Simulation summary

PdSe2F (C2221), +2% [100] uniaxial strain by r²SCAN => volume per atom 19.2 Å^3/atom
KNa2As (Fm-3m) by rSCAN => volume per atom 24.7 Å^3/atom
ordered Zn0.75Cd0.25Se (P-43m) by GGA-PBEsol => volume per atom 23.8 Å^3/atom
nickel diselenide (P-3m1), (0001)-plane biaxial strain: +2.4% by HSE06+D3(BJ) => volume per atom 17.1 Å^3/atom; vs measured: unstrained NiSe2 (Pa-3): volume = 17.67 Å³/atom (diffraction)
Sc2NbVSi2 (P-4m2) by r²SCAN+D3(BJ) => volume per atom 17.3 Å^3/atom
SrZn3Si (I4mm) by HSE => volume per atom 19.8 Å^3/atom
potassium calcium iodide (R-3) by r²SCAN => volume per atom 45.3 Å^3/atom
Sc2CSb (P63/mmc) by GGA-PBEsol => volume per atom 17.5 Å^3/atom
germanium tetrachloride (C2/c), P = 3 GPa by HSE06+D3(BJ) => volume per atom 23.4 Å^3/atom; vs measured: GeCl4 (P21/c) at ambient pressure: volume = 29.76 Å³/atom (193 K, diffraction)
LaY2NC2 (P-3m1), (0001)-plane biaxial strain: +2% by HSE => volume per atom 17.5 Å^3/atom
WRuCoPt (Pmmm) by GGA-PBEsol => volume per atom 13.4 Å^3/atom
ordered MgS0.5Te0.5 (I-42d) by r²SCAN => volume per atom 27.6 Å^3/atom